Computed values

Task: estimate the PBEsol result for monoclinic Ba₂PbWO₆ (C2/m, #12) (remark: doubtful).
Answer: CBM effective mass 0.55 m0

Q: What does PBEsol give for tetragonal perovskite potassium niobate (-1% equibiaxial strain in (110))?
A: The computed band gap is 1.54 eV.

Task: estimate the N12-SX result for orthorhombic In₃AlP₂Sb₂ (Amm2, #38).
Answer: computed minimum direct band gap 0.800 eV

Q: What does GW (G0W0 from PBE) give for trigonal Ag₂PtF₆ (P-3m1, #164)?
A: The computed minimum direct band gap is 4.096 eV.

Q: What does HSE06 give for Cd3Zn2STe4 (Cm) (at 1 GPa)?
A: The CBM effective mass is 0.12 m0.

Task: estimate the PBEsol result for Li2NbVS4 (P-6m2).
Answer: mass per unit volume 4.045 g/cc, mean distance to the closest neighbouring atom 2.440 Å, length of lattice vector a 3.268 Å, c lattice constant 12.69 Å and mean S-site bond distance (CN = 6) 2.466 Å

Task: estimate the vdW-DF result for rhombohedral ordered Sc₂Se₁.₅Te₁.₅ (R-3m, #166) (+1.5% (0001) biaxial strain, out-of-plane dimension fixed).
Answer: computed band gap 0.66 eV

Q: What does PBEsol give for rhombohedral Ti₃Nb₃Pb₂ (R32, #155) (remark: doubtful: two programs disagree under PBEsol)?
A: The refractive index n (λ = 589 nm) is 3.216.

Q: What does LDA give for AgYF4 (P4/mmm) (on the lattice of AgSbF4)?
A: The CBM effective mass is 0.53 m0.

Task: estimate the PBEsol+SOC result for tetragonal Ag₂CoNiAl₄ (P4mm, #99) (in the Ru₂CoNiAl₄ lattice).
Answer: density of states N(E) averaged over approximately E_F ± 0.2 eV 0.329 states/eV per atom, maximum atom-resolved spin moment 0.548 μ_B and maximum magnitude of the site-projected orbital moment 0.024 μ_B

Q: What does MN15 give for tetragonal YZnSbO (P4/nmm, #129)?
A: The computed minimum direct band gap is 2.662 eV.

Q: What does r2SCAN0 give for orthorhombic ZnIn₂SnP₄ (Pmm2, #25) (remark: doubtful: it includes the strain energy of another functional's geometry)?
A: The total energy with respect to the I-42m-ordered phase is 31.38 meV atom⁻¹.

Q: What does r2SCAN give for MgLaScO4 (Aem2)?
A: The volume per atom is 12.6 A^3/atom.

Q: What does HSE06 give for Li2CaPH (Cmcm) (on the lattice of Li2SrPH)?
A: The computed band gap is 1.84 eV.

Q: What does PBEsol give for tetragonal TaRu (P4/mmm, #123) (+1% equibiaxial strain in (100))?
A: The volume per atom is 15.7 A^3/atom.
Experimentally, unstrained TaRu (P4/mmm) has a volume of 15.96 Å³/atom (diffraction).

Q: What does vdW-DF-C09 give for Pb2TiSiO6 (P4/mmm)?
A: The computed band gap is 1.01 eV.

Task: estimate the PET-OMat-S (machine-learned potential) result for monoclinic NiPtBi₂O₈ (P2/m, #10).
Answer: shear modulus (VRH average) 67.68 GPa, VRH Young's modulus 174.5 GPa, polycrystalline Poisson's ratio ν (Hill average) 0.289, longitudinal wave speed c_L in a polycrystal 5.128 km/s, v_t (polycrystal) 2.793 km/s and Debye temperature Θ_D from the average sound velocity 397.0 K

Q: What does HSE06 give for hexagonal yttrium disilicide (P6/mmm, #191) (uniaxial [0001] strain of +2%)?
A: The computed band gap is 0.00 eV.
Experimentally, unstrained YSi2 (phase not stated) has a band gap of 0 eV (metallic, no gap).

Q: What does WC give for orthorhombic TiPt₃Al₅ (Imm2, #44) (uniaxial [100] strain of +2%)?
A: The computed band gap is 0.00 eV.

Q: What does SCAN give for WMn2Ge (P4/mmm) (+0.75% biaxial strain in the (001) plane)?
A: The volume per atom is 12.4 A^3/atom.

Q: What does rev-vdW-DF2 give for montroydite (HgO) (Pnma) (+0.75% uniaxial strain along [100])?
A: The energy difference ΔE with respect to the unstrained lattice is 0.243 meV atom⁻¹ and the uniaxial stress (tension positive) is 0.622 GPa.

Q: What does PBEsol give for Sc5Pt4Si (P4/mmm) (remark: doubtful)?
A: The density of states N(E) averaged over approximately E_F ± 0.2 eV is 0.550 states/eV per atom.

Task: estimate the r2SCAN result for H-type lanthanum disilicate (P-1, #2) (uniaxial [010] strain of +0.8%) (remark: without LO-TO splitting).
Answer: highest Γ-point phonon frequency 1029 cm⁻¹

Task: estimate the HSE06 result for RbMoTeO6 (P-31m).
Answer: total magnetic moment per atom 0.06 μB per atom